{"compound": "Rb2KAsCl6", "space_group": "Fm-3m", "method": "PBEsol+D3(BJ)", "V/N [Å3/atom]": 29.2}
{"compound": "GeSiO4", "space_group": "P321", "method": "SevenNet-l3i5 (machine-learned potential)", "V/N [Å3/atom]": 17.2}
{"compound": "Ga4SbP3", "space_group": "P-43m", "method": "PBE", "V/N [Å3/atom]": 23.0}
{"compound": "Ge3Sn2Si3", "space_group": "Cm", "method": "GFN1-xTB (tight binding)", "V/N [Å3/atom]": 25.1}
{"compound": "CsGeI3", "space_group": "R3m", "measured": "volume = 42.79 Å³/atom (293 K, diffraction)", "method": "PBEsol", "V/N [Å3/atom]": 40.6}
{"compound": "Si3Ge", "space_group": "P-4m2", "method": "GFN1-xTB (tight binding)", "V/N [Å3/atom]": 22.6}
{"compound": "Li5AlO4", "space_group": "Pmmn", "measured": "volume = 9.35 Å³/atom (diffraction)", "method": "rigid-ion Morse (force field)", "V/N [Å3/atom]": 9.3}
{"compound": "KAgLi2Ta2Nb2O12", "space_group": "R3", "method": "PBE", "V/N [Å3/atom]": 12.4}